Crystal  Symmetry  System  expt.  Theory  Remark  Theoretical direct band gap [eV]
GaAlS3  C2/m, monoclinic  (001) slab, 20.3 Å film  -  HSE06@PBE  -  2.704
Al2GaP2As  Imm2  (010) surface, 11.7 Å film  -  GLLB-SC  -  2.537
Cs3HF2  Immm, orthorhombic  (001) slab, 12.8 Å film  -  HSE06@PBE  -  3.921
Cs2CaZnBr6  Fm-3m  (110) surface, 15.7 Å film  -  GGA-PBE  -  2.657
Mg3H2Cl4  I4/mmm, tetragonal  -  -  revPBE+D3(BJ)  -  3.871
Si2CGe  Cm, monoclinic  (010) slab, 8.5 Å film  -  PBEsol+D3(BJ)  doubtful: the gap is so narrow that the bands may be crossed or inverted  0.284
GaS (gallium monosulfide)  R-3m, rhombohedral  two-dimensional crystal, 4 layers  GaS (3-layer polytype, R-3m): band gap 2.55 eV (film, room-temperature photoluminescence)  HSE  -  2.645
ordered GaTe0.5Se0.5  P-3m1, trigonal  two-dimensional crystal, 3 layers  GaTe0.5Se0.5 (alloy, monoclinic, C2/m): band gap 1.8 eV (nanostructure, photoluminescence)  HSE06@PBE  -  1.468
In3P2As  Imm2, orthorhombic  (100) slab, 8.4 Å film  -  r2SCAN+D4  -  1.462
Bi2Se3  Pnma  (100) surface, 11.7 Å film  bulk Bi2Se3 (tetradymite, R-3m): band gap 0.27 eV (298 K)  HSE06@PBE  -  1.555
WSSe  P-3m1, trigonal  -  WSSe (alloy, P63/mmc): optical gap 1.77 eV (1 layer, micro-photoluminescence peak)  GGA-PBE  -  1.721
beta-cristobalite silicon(IV) oxide  I-42d, tetragonal  (110) slab, 8.8 Å film  bulk SiO2 (P42/mnm): optical gap 8.75 eV (single crystal, 290 K, optical absorption threshold)  HSEsol  -  5.412
InGaSeTe  Cm, monoclinic  two-dimensional crystal, 3 layers  -  HSE06@PBE  -  1.238
SnGeSSe  R3m, rhombohedral  -  -  GGA-PBEsol  doubtful: the gap is so narrow that the bands may be crossed or inverted  0.150
chalcopyrite CuAlS2  I-42d  (110) surface, 7.5 Å film  bulk CuAlS2 (I-42d): band gap 3.45 eV  DFT-LDA  -  2.064
InGaAlAs3  Cm, monoclinic  (010) slab, 8.3 Å film  -  PBE+D3  -  1.361
ordered Ga0.25Al0.75N  P3m1, trigonal  (11-20) slab, 4.7 Å film  Ga0.25Al0.75N (alloy, wurtzite, P63mc): band gap 5.25 eV (film, 300 K, deep-UV photoluminescence)  PBE0@PBE  -  3.774
ordered Mg0.25Zn0.75O  P3m1, trigonal  -  Mg0.25Zn0.75O (alloy, P63mc): band gap 3.83 eV (film, optical absorption)  HSE06@PBE  -  2.878
wurtzite aluminium arsenide  -  (11-20) slab, 12.0 Å film  bulk AlAs (zincblende, F-43m): smallest direct gap 3.03 eV (300 K, excitonic gap, photoluminescence)  GLLB-SC  -  2.845
GeSiO4  C2221  (110) surface, 10.0 Å film  -  r²SCAN  -  4.469
WSeTe  P63mc  sheet, 2 layers  -  DFT-LDA  -  0.739
corundum-type In2O3  R-3c  -  In2O3 (Ia-3): band gap 2.6 eV  GGA-PBEsol  -  0.989
Ga2AlAs3  I-4m2, tetragonal  (100) slab, 4.1 Å film  -  LAK  -  2.015
Cd3SSeTe  P3m1, trigonal  (11-20) slab, 4.4 Å film  -  HSE  -  2.831